{"formula": "wolframite-type magnesium molybdate", "xc": "PBE0", "a-axis length [Å]": 4.690, "lattice constant b [Å]": 5.699, "c lattice constant [Å]": 4.871, "β angle [°]": 90.14}
{"formula": "BaGd2ZnO5", "sg": "Pnma", "xc": "revPBE+D3", "a-axis length [Å]": 12.462, "lattice constant b [Å]": 5.766, "c lattice constant [Å]": 7.148, "experiment": "a = 12.497, b = 5.776, c = 7.16 Å (diffraction, on the paper's own axes)"}
{"formula": "BaTi5O11", "sg": "P21/c", "xc": "revPBE+D3", "a-axis length [Å]": 7.547, "lattice constant b [Å]": 14.082, "c lattice constant [Å]": 9.925, "β angle [°]": 130.24}
{"formula": "cubic magnesium germanide", "xc": "r2SCAN0", "a-axis length [Å]": 6.350, "experiment": "a = 6.38 Å (300 K)"}
{"formula": "L12 trinickel aluminide", "xc": "GGA-PBE", "a-axis length [Å]": 3.567, "experiment": "a = 3.57 Å (γ')"}
{"formula": "alpha-alane (AlH3)", "xc": "PBE+D3", "a-axis length [Å]": 4.340, "c lattice constant [Å]": 11.736, "experiment": "a = 4.449, c = 11.804 Å (α)"}
{"formula": "clathrate-I Ba4Au3Ge20", "xc": "r2SCAN+D3", "a-axis length [Å]": 10.780, "experiment": "a = 10.799 Å (diffraction)"}
{"formula": "Mn2Mo3O8", "sg": "P63mc", "xc": "SCAN", "a-axis length [Å]": 5.774, "c lattice constant [Å]": 10.204, "experiment": "a = 5.795, c = 10.265 Å (12 K, X-ray powder diffraction)"}
{"formula": "Y5Pb3", "sg": "P63/mcm", "xc": "r²SCAN", "a-axis length [Å]": 9.032, "c lattice constant [Å]": 6.662}
{"formula": "half-Heusler niobium iron antimonide", "xc": "HSE06", "a-axis length [Å]": 5.880, "experiment": "a = 5.95 Å (half-Heusler)"}
{"formula": "Ba6SbB3S12", "sg": "P21/c", "xc": "r2SCAN0", "a-axis length [Å]": 12.965, "lattice constant b [Å]": 21.185, "c lattice constant [Å]": 8.491, "β angle [°]": 101.91}
{"formula": "CuNb3O8", "sg": "P21/c", "xc": "AM05", "a-axis length [Å]": 7.517, "lattice constant b [Å]": 5.033, "c lattice constant [Å]": 15.281, "β angle [°]": 107.38, "experiment": "a = 7.536 Å (powder X-ray diffraction, on the paper's own axes)"}